Crystal; Space group; Case; Functional; Remark; Result; experiment
MgBeMn2Te4; Cm, no. 8; +4.5% uniaxial strain parallel to [010]; GW (G₀W₀@r2SCAN); -; theoretical band gap E_g 3.13 eV; -
NiTiO3; R32, no. 155; biaxially strained by -3% in the (0001) plane; DFT (PBEsol); not the ground state; "maximum local spin moment 1.475 μB; strain energy 17.86 meV per atom; mean in-plane normal stress in the tension-positive convention -9.641 GPa"; unstrained NiTiO3 (R-3): ordered moment 2.3 μB (for Ni, neutron diffraction)
Y2ScAlN4; C2/m, no. 12; -; PET-OMat-S+D3(BJ) (machine-learned potential); -; softest optical mode frequency at q = 0 (negative if unstable) 109.2 cm^-1; -
PdSn4; Ccce, no. 68; biaxially strained by +2% in the (001) plane; DFT (PBEsol); -; average volume per atom 23.8 Å^3/atom; unstrained PdSn4 (Ccce): volume 23.55 Å³/atom (diffraction)
CaPtPdGe2; I-4m2, no. 119; -; HSE06 hybrid DFT; -; N(E) within ~0.2 eV of E_F 0.424 states/eV per atom; -
Na3TaS4; I-42m; -; SCAN+rVV10; doubtful: it includes the strain energy of another functional's geometry; heat of formation -1.31 eV per atom; -
ScPbIO6; P312, no. 149; -; MACE-MPA-0 (machine-learned potential); -; average volume per atom 15.4 Å^3/atom; -
Pb2GeMgTe4; Cmmm; at 2 GPa; HSE06 hybrid DFT; doubtful: the gap is so narrow that the bands may be crossed or inverted; theoretical band gap E_g 0.10 eV; -
Lu4NO3; Pm-3m, no. 221; fixed Sc4NO3 cell; SevenNet-l3i5 (machine-learned potential); -; "longitudinal wave velocity of the polycrystalline aggregate 5.977 km/s; isotropic aggregate V_S 2.733 km/s; Debye temperature from elastic constants 409.2 K"; -
BaAl2ZrO6; P21/c; -1.2% biaxial strain in the (001) plane; rigid-ion Morse (force field); -; average volume per atom 13.1 Å^3/atom; -
Ru2AgSn4; R-3m, no. 166; -; PET-MAD-S 1.6 (machine-learned potential); -; "isotropic shear modulus μ (Hill approximation) 31.83 GPa; Young's modulus (Voigt–Reuss–Hill average) 86.03 GPa; single-crystal elastic constant C11 116.4 GPa; single-crystal elastic constant C12 76.01 GPa; single-crystal elastic constant C13 82.12 GPa; single-crystal elastic constant C33 172.1 GPa"; -
MgCuF6; C2/m; -; PBEsol+DMFT; -; "largest long-lived d-shell local moment in the paramagnetic state 0.677 μB; maximum instantaneous local moment of a d shell 1.275 μB; effective mass enhancement 2.113"; -
NaCdCl3; R-3, no. 148; -; MACE-MPA-0 (machine-learned potential); -; "isotropic shear modulus μ (Hill approximation) 9.12 GPa; Young's modulus (Voigt–Reuss–Hill average) 24.31 GPa; single-crystal elastic constant C11 40.47 GPa; single-crystal elastic constant C12 20.66 GPa; single-crystal elastic constant C13 16.44 GPa; single-crystal elastic constant C33 32.25 GPa"; -
C4H12Br4FeAs; F-43m, no. 216; [001]–[110] shear strain: +3%; r2SCAN+D3(BJ); -; net spin moment 0.23 μB/atom; -
Sr2FeTaO6; Fm-3m, no. 225; -; SevenNet-l3i5 (machine-learned potential); -; "isotropic shear modulus μ (Hill approximation) 82.75 GPa; Young's modulus (Voigt–Reuss–Hill average) 210.7 GPa; single-crystal elastic constant C11 265.4 GPa; single-crystal elastic constant C12 99.69 GPa; single-crystal elastic constant C44 82.70 GPa; Poisson's ratio from the Hill-averaged bulk and shear moduli 0.273"; -
Pb3GeSe4; R-3m; -; mBEEF; doubtful; direction-averaged hole mass m_h (harmonic mean) 0.117 m0; -